Calculated properties

Experiment gives Cu2PbO2 (C2/c) a = 8.223, b = 8.289, c = 6.015 Å (diffraction, on the paper's own axes). When Cu2PbO2 [C2/c] (-0.75% biaxial strain in the (001) plane) is calculated with DFT (PBE), the lattice constant a is 8.206 Å, the lattice constant b is 8.381 Å, the lattice constant c is 6.134 Å, the density is 7.806 g/cm³, the mean distance to the nearest neighbour is 1.959 Å and the shortest distance from Cu to its first shell of neighbours is 1.874 Å. When Pb3Zr2TiO9 [Pm] (+2% biaxial strain in the (001) plane, other dimensions held) is calculated with SevenNet-0+D3(BJ) (machine-learned potential), the energy relative to the unstrained cell is 7.980 meV/atom and the mean in-plane stress, positive in tension is 4.162 GPa. When BaMn3Ni4O12 [Im-3] is calculated with PBE+U, the largest spin moment on one atom is 3.900 μB. In the lab, ZrS2 (P-3m1) shows a formation enthalpy of -135.3 kcal/mol (298 K). We ran DFT (PBEsol) on zirconium disulfide [I41/amd] and found that its formation energy is -1.48 eV per atom.